Computed values

YScGa2N4 in I-4; PET-OMat-S+D3(BJ) (machine-learned potential); mean atomic volume: 13.7 Å^3/atom
NiCu2Al3 in P4/mmm; PET-OMat-S (machine-learned potential); mean atomic volume: 12.8 Å^3/atom
Sc2InN3 in P-3m1; PBEsol; mean atomic volume: 11.7 Å^3/atom
Zr3GeO8 in Cmmm; rigid-ion Morse (force field); mean atomic volume: 11.9 Å^3/atom; vs experiment: Zr3GeO8 (I-42m): volume = 10.91 Å³/atom (diffraction)
HfZr2CN2 in P3m1, -1% isotropic strain within the (11-20) plane; PBE; mean atomic volume: 12.1 Å^3/atom
In2PAs in P-4m2; PBE+D3(BJ); mean atomic volume: 27.0 Å^3/atom
Ni2PI in P3m1; MACE-MPA-0 (machine-learned potential) (remark: doubtful: it relaxed to a cell whose proportions differ from the given one's by over 8%); mean atomic volume: 22.5 Å^3/atom
TiNb in Cmmm; LDA; mean atomic volume: 16.4 Å^3/atom
Ge3C in P-4m2; PET-OMAD-S (machine-learned potential); mean atomic volume: 16.8 Å^3/atom
Cu; PBE; mean atomic volume: 12.0 Å^3/atom; vs experiment: volume = 11.50 Å³/atom (diffraction)
purple plague (AuAl2); r2SCAN; mean atomic volume: 18.0 Å^3/atom; vs experiment: volume = 18.00 Å³/atom (diffraction)
La4O3S3 in P2/m; MACE-MPA-0 (machine-learned potential); mean atomic volume: 21.8 Å^3/atom
TaSbO5 in I4mm; SevenNet-l3i5 (machine-learned potential); mean atomic volume: 18.9 Å^3/atom
Heusler MnCo2Si; PBE; mean atomic volume: 11.2 Å^3/atom; vs experiment: volume = 11.09 Å³/atom (diffraction)
PbRu2SnO6 in P4/mmm; PBEsol; mean atomic volume: 12.1 Å^3/atom
ordered W0.75Mo0.25O3 in Pmm2, [010] axis strained uniaxially by +0.8%; PBE; mean atomic volume: 14.4 Å^3/atom